## tetragonal V5Ge2B in I4/mcm
r2SCAN meta-GGA results
V/N: 12.4 A^3/atom

## monoclinic LiGa(BO3)(OH)·H2O in Cc
r2SCAN+rVV10 results
V/N: 10.6 A^3/atom

## rhombohedral Ge3As2Se6 in R-3m
HSE06+D3 results
V/N: 21.4 A^3/atom

## rhombohedral AlGa15As12P4 in R3m
r2SCANh results
V/N: 22.0 A^3/atom

## BaTiTeO6 in P312
r2SCAN meta-GGA results
V/N: 15.1 A^3/atom

## brucite MgO2H2 in P-3m1
r2SCAN+rVV10 results
V/N: 7.8 A^3/atom
measured: volume 8.15 Å³/atom (diffraction)

## orthorhombic PdNbSi in Pnma
DFT-LDA results
V/N: 14.5 A^3/atom

## Hg2CdTe3 in Cc
r2SCAN meta-GGA results
V/N: 35.4 A^3/atom

## tetragonal TaTi2Ge2 in P4/mbm
r2SCAN meta-GGA results
V/N: 16.0 A^3/atom

## TaZn2Ga in P4/mmm
r2SCAN meta-GGA results
V/N: 14.8 A^3/atom

## BaCaO2 in R-3m
r2SCAN meta-GGA results
V/N: 17.3 A^3/atom

## monoclinic MoLuO4 in C2/c
r2SCAN+U results
V/N: 11.7 A^3/atom